{"compound": "LaSe", "system": "slab model of the (110) surface, slab thickness of about 8 Å", "method": "optB88-vdW", "computed band-gap energy [eV]": 0.0}
{"compound": "rhombohedral MgS₃Zn₂", "space_group": "R3m, No. 160", "method": "HSEsol", "computed band-gap energy [eV]": 3.5}
{"compound": "spinel Al₂CdO₄", "method": "HSE06@PBE", "computed band-gap energy [eV]": 4.2}
{"compound": "orthorhombic O₈Si₃Ti", "space_group": "Immm, No. 71", "method": "HSE06 hybrid DFT", "computed band-gap energy [eV]": 3.6}
{"compound": "monoclinic ordered HfSi₀.₅Sn₀.₅", "space_group": "P2₁/m, No. 11", "system": "(0 1 0) face, film thickness 3.9 Å", "method": "DFT (PBE)", "computed band-gap energy [eV]": 0.0}
{"compound": "tetragonal F₂Zn", "method": "HSE06@PBE", "computed band-gap energy [eV]": 6.1, "measured": "band gap 7.0 eV"}
{"compound": "tetragonal AlGa₂P₃", "space_group": "I4̄m2, No. 119", "system": "(1 0 0) face, film thickness 3.9 Å", "method": "HSE06@PBE", "computed band-gap energy [eV]": 2.8}
{"compound": "trigonal GaInSeTe", "space_group": "P3m1, No. 156", "system": "nanosheet, 1-layer-thick film", "method": "PBE+D3(BJ)", "computed band-gap energy [eV]": 0.4}
{"compound": "tetragonal zircon BiO₄V", "method": "HSEsol", "computed band-gap energy [eV]": 3.7}
{"compound": "tetragonal BaCaO₈W₂", "space_group": "I4̄, No. 82", "method": "DFT (PBEsol)", "computed band-gap energy [eV]": 4.2}
{"compound": "wurtzite AlP", "space_group": "P6₃mc, No. 186", "method": "HSE06 hybrid DFT", "computed band-gap energy [eV]": 2.7, "measured": "AlP (zincblende, F-43m): band gap 2.45 eV (298 K, indirect)"}
{"compound": "rock salt BrLi", "method": "WC", "computed band-gap energy [eV]": 4.8, "measured": "band gap 7.6 eV (rock salt, mostly low-temperature values)"}
{"compound": "3C-CSi", "space_group": "F4̄3m, No. 216", "method": "PBE0@PBE", "computed band-gap energy [eV]": 2.9, "measured": "band gap 2.36 eV (3C, 298 K)"}
{"compound": "wurtzite CdS", "space_group": "P63mc", "system": "(10-10) surface, 7.2 Å film", "method": "GLLB-SC", "computed band-gap energy [eV]": 3.1, "measured": "bulk CdS (P63mc): band gap 2.42 eV (bulk)"}
{"compound": "triclinic MnS₂", "space_group": "P1̄, No. 2", "system": "nanosheet, 1-layer-thick film", "method": "PBE+D3(BJ)", "computed band-gap energy [eV]": 0.7, "measured": "bulk MnS2 (Pa-3): band gap 2.0 eV (approximate value quoted from Zhou et al.)"}
{"compound": "C54 Ge₂Ti", "system": "(0 0 1) face, film thickness 10.9 Å", "method": "r2SCAN meta-GGA", "computed band-gap energy [eV]": 0.0, "measured": "bulk Ge2Ti (Fddd): band gap 0 eV (metallic, no gap)"}
{"compound": "orthorhombic CoMnPd₂", "space_group": "Pmmm, No. 47", "system": "(1 1 0) face, film thickness 6.7 Å", "method": "revPBE", "computed band-gap energy [eV]": 0.0}
{"compound": "monoclinic Cl₃In₄N₃", "space_group": "Cm, No. 8", "method": "DFT (PBEsol)", "remark": "doubtful: the gap is so narrow that the bands may be crossed or inverted", "computed band-gap energy [eV]": 0.1}
{"compound": "ZrSn3S8", "space_group": "P2/m", "method": "HSE06@PBE", "computed band-gap energy [eV]": 1.3}
{"compound": "bcc Fe", "space_group": "Im3̄m, No. 229", "system": "(0 0 1) face, film thickness 14.2 Å", "method": "DFT-LDA", "computed band-gap energy [eV]": 0.0, "measured": "bulk Fe (Im-3m): band gap 0 eV (a metal, no gap)"}
{"compound": "hcp Rh", "space_group": "P63/mmc", "system": "(0001) surface, 17.5 Å film", "method": "DFT (PBE)", "computed band-gap energy [eV]": 0.0, "measured": "bulk Rh (Fm-3m): band gap 0 eV (a metal, no gap)"}
{"compound": "monoclinic AlN₂W", "space_group": "Cm, No. 8", "method": "r²SCAN+rVV10", "computed band-gap energy [eV]": 0.0}
{"compound": "monoclinic Mo₄OSSe₃Te₃", "space_group": "Pm, No. 6", "method": "DFT-LDA", "computed band-gap energy [eV]": 0.0}
{"compound": "KScHfSnO6", "space_group": "Pm", "method": "rSCAN", "computed band-gap energy [eV]": 3.1}
{"compound": "A-type Lu₂O₃", "system": "(0001) face, film thickness 11.4 Å", "method": "r2SCAN meta-GGA", "computed band-gap energy [eV]": 4.3, "measured": "bulk Lu2O3 (Ia-3): band gap 5.5 eV (optical edge)"}
{"compound": "MgZr₃", "system": "slab model of the (111) surface, approximately 10 Å thick, with Sc on the outermost Mg sites", "method": "DFT (PBEsol)", "computed band-gap energy [eV]": 0.0}
{"compound": "trigonal AlB₂In₃N₆", "space_group": "P31m, No. 157", "method": "TPSS", "computed band-gap energy [eV]": 0.6}
{"compound": "HgCd2S2Se", "space_group": "P3m1", "method": "HSE06+D3(BJ)", "computed band-gap energy [eV]": 1.2}
{"compound": "trigonal ordered Mg₀.₅Zn₀.₅O", "space_group": "P3m1, No. 156", "system": "(112̄0) face, film thickness 6.6 Å", "method": "PBE0@PBE", "computed band-gap energy [eV]": 4.7, "measured": "Mg0.5Zn0.5O (alloy): band gap 4.5 eV (film)"}
{"compound": "Ni2AgSn", "space_group": "Fm-3m", "system": "(110) surface, 8.6 Å film", "method": "BLYP", "computed band-gap energy [eV]": 0.0}
{"compound": "rhombohedral Bi₃Fe₃S₈", "space_group": "R3̄m, No. 166", "method": "DFT (PBE)", "computed band-gap energy [eV]": 0.0}
{"compound": "PW", "system": "slab model of the (112̄0) surface, approximately 10 Å thick, with Sb on the outermost P sites", "method": "DFT (PBEsol)", "computed band-gap energy [eV]": 0.0}